SnBi4Te7 in P-3m1, +1.2% biaxial strain in the (0001) plane
functional: rev-vdW-DF2
remark: doubtful: the gap is so narrow that the bands may be inverted
mean electron effective mass: 0.10 electron masses

stishovite (silica), sheared by +1.5% between the [110] and [001] axes
functional: PET-OMat-S (machine-learned potential)
energy relative to the unstrained cell: 1.303 meV/atom
shear stress: 3.443 GPa

Ge7S3Se4 in R3m, #160, R3m ordering, 14% unlike pairs
functional: DFT (PBEsol)
density: 5.249 g/cm³
mean distance to the nearest neighbour: 2.614 Å
lattice constant a: 3.852 Å
lattice constant c: 67.99 Å

AsNbPTa in Pmm2, #25, +1.5% equibiaxial strain in (001), other strain components zero
functional: DFT (PBEsol)
remark: doubtful
density of states within about 0.2 eV of the Fermi level: 0.107 states/eV per atom

hafnium zirconium sulfide (Hf2ZrS6) in P-3m1, #164, -2.25% (0001) biaxial strain
functional: HSE06@PBE
computed smallest direct gap: 2.495 eV

Al4SSe3 in P3m1, #156
functional: GW (G₀W₀@PBE)
computed band gap: 2.12 eV

copper aluminum gallium sulfide (Cu2AlGaS4) in I-4, #82, -1% (001) biaxial strain
functional: PBE0
computed band gap: 3.14 eV

COZr2 in R-3m, #166, at 7.5 gigapascals
functional: rev-vdW-DF2
computed band gap: 0.00 eV

antiperovskite CFe3Ga
functional: PET-OMat-S (machine-learned potential)
remark: without LO-TO splitting
highest zone-center phonon frequency: 666 cm⁻¹

Mg5S4Se4Zn3 in Cm, #8, using the Cd5Zn3S4Se4 cell parameters
functional: DFT (r2SCAN)
computed band gap: 2.25 eV

Be2YN2Cl in P-6m2
functional: DFT (PBE)
volume: 11.9 Å³ per atom

ZrTiN in Pmn21
functional: DFT (r2SCAN)
density of states within about 0.2 eV of the Fermi level: 0.457 states/eV per atom

TiWSi4 in F222
functional: DFT (LDA)
remark: doubtful: it includes the strain energy of another functional's geometry
formation energy: -0.52 eV per atom

tin silicide (Sn7Si3) in Imm2, #44
functional: PET-OMAD-S (machine-learned potential)
bulk modulus: 60 GPa

gallium scandium nitride (GaSc3N4) in P-43m, #215
functional: DFT (PBE)
lowest optical phonon at the zone centre (negative if imaginary): 200.9 cm⁻¹

intermetallic TaNbCr4 in F-43m, #216, +2% (001) biaxial strain
functional: DFT (PBEsol)
volume: 13.6 Å³ per atom

tantalum tungsten titanium silicide (Ta2WTiSi4) in Pmm2, #25
functional: MACE-MPA-0 (machine-learned potential)
formation energy: -0.22 eV per atom

BGaLa2O6 in Fm-3m, #225
functional: DFT (LDA)
mean electron effective mass: 0.42 electron masses

FeSi-type OsSi in P213, +2% biaxial strain in the (111) plane, other dimensions held
functional: DFT (r2SCAN)
energy relative to the unstrained cell: 17.78 meV/atom
mean in-plane stress, positive in tension: 10.06 GPa

La2NiZnSb4 in P-4m2, -2.4% biaxial strain in the (110) plane
functional: DFT (PBEsol)
density of states within about 0.2 eV of the Fermi level: 0.316 states/eV per atom
mean in-plane stress, positive in tension: -3.635 GPa

K2NaAlF6 in Fm-3m, -2.25% biaxial strain in the (111) plane
functional: DFT (PBEsol)
lowest optical phonon at the zone centre (negative if imaginary): 31.69 cm⁻¹
mean electronic relative permittivity: 2.042
long-wavelength refractive index (mean over directions): 1.429
birefringence (extraordinary less ordinary index): 0.000
experiment: unstrained K2NaAlF6 (Fm-3m): refractive index 1.376 (at 589 nm)

germanium monosulfide, two-dimensional crystal
functional: DFT (r2SCAN)
remark: doubtful: it relaxed to a cell whose proportions differ from the given one's by over 8%
electron affinity: 3.30 eV

Si2GeO6 in C222, +2% biaxial strain in the (100) plane, other dimensions held
functional: DFT (PBEsol)
energy relative to the unstrained cell: 8.943 meV/atom
mean in-plane stress, positive in tension: 4.907 GPa

germanium diselenide in I-42d, #122
functional: PBE0@PBE
computed band gap: 3.16 eV
experiment: GeSe2 (amorphous): optical gap 2.2 eV (optical absorption)